Simulation summary

compound  space group  measured  method  cell volume per atom [Å³ per atom]
Ga₄Zn₅Ag  No. 166  -  r²SCAN  16.0
SnHf₆C  No. 148  -  r²SCAN  20.1
KYVCl6  P-31c  -  r2SCAN+U+rVV10  28.4
La₄PTeS₂  No. 10  -  r2SCAN+rVV10  27.9
Sn₂InY₂  No. 127  -  r²SCAN  26.9
Cu₂BiLaO₂Te₂  No. 99  -  r²SCAN  20.1
PdC₁₀N₂H₁₀Cl₄  No. 12  volume = 11.72 Å³/atom (298 K, diffraction)  r2SCAN+rVV10  11.2
CaO₂ (calcium peroxide)  No. 71  -  r²SCAN  12.7
AlSc₂CaO  No. 123  -  r²SCAN  18.3
Ga₃NiCa  No. 107  -  r²SCAN  17.9
Ti5Bi2As2  Cmce  -  r²SCAN  19.1
BiC₃N₃H₆S₆  No. 2  -  r2SCAN+rVV10  15.1
C₄H₈Cl₂N₈Zn  No. 2  volume = 12.40 Å³/atom (diffraction)  r2SCAN+rVV10  11.6
La3Zn4In7  C2/m  -  r²SCAN  23.9
AlMnKO₄  No. 10  -  r2SCAN+U  12.6
YSc2Rh9  R-3m  -  r²SCAN  16.4
La2NF2  P-3m1  -  r2SCAN+rVV10  16.9
NbTa₂ZrB₄  No. 25  -  r²SCAN  11.8
LiScAgIn  F-43m  -  r²SCAN  18.3
RhNbTa₂  No. 225  -  r²SCAN  16.6
PdLaSbO₆  No. 163  -  r²SCAN  13.8
IrAuBr₄  No. 15  -  r2SCAN+rVV10  31.1
Cu₄PdSr  No. 216  -  r²SCAN  15.4
RuMoNb₁₄  No. 65  -  r²SCAN  17.5